| formula | symmetry | system | theory | formation energy per atom [eV/atom] | experiment |
|---|---|---|---|---|---|
| BiPd2Y5 | I4/mcm | - | DFT-r2SCAN | -0.76 | - |
| CoKO4V | Cc | - | r2SCAN+U | -2.11 | - |
| Nb3Os5Si4 | Pm | - | DFT-PBE | -0.45 | - |
| CsZnSbTe | P4/nmm | - | DFT-PBE | -0.38 | - |
| F3NO3S | R3 | - | r2SCAN+D4 | -0.94 | - |
| Co2O5Rb2 | Fdd2 | - | r2SCAN+U | -1.19 | - |
| Fe9Rh3Si4 | P-43m | - | DFT-PBE | -0.38 | - |
| AlMoO4 | P-1 | - | r2SCAN+U | -2.53 | - |
| wurtzite iron mononitride | - | - | DFT-PBE | -0.02 | - |
| SrHfGeO5 | C2/c | - | DFT-HSE06 | -2.87 | - |
| Cs2F6NiXe | I4/mmm | ISPIN = 1 | DFT-r2SCAN | -2.21 | - |
| Ag2FeO3 | C2 | - | DFT-r2SCAN | -0.76 | - |
| CuF5K2 | P4/mmm | - | DFT-r2SCAN | -2.45 | - |
| KNdS2 | R-3m | - | HSEsol | -2.06 | - |
| lithium hexafluorophosphate (LiPF6) | P4_2/mcm | - | DFT-r2SCAN | -2.88 | LiPF6 (R-3): formation enthalpy = -2296 kJ/mol (298.15 K) |
| F6PbTh | Pc | - | r2SCAN+rVV10 | -3.81 | - |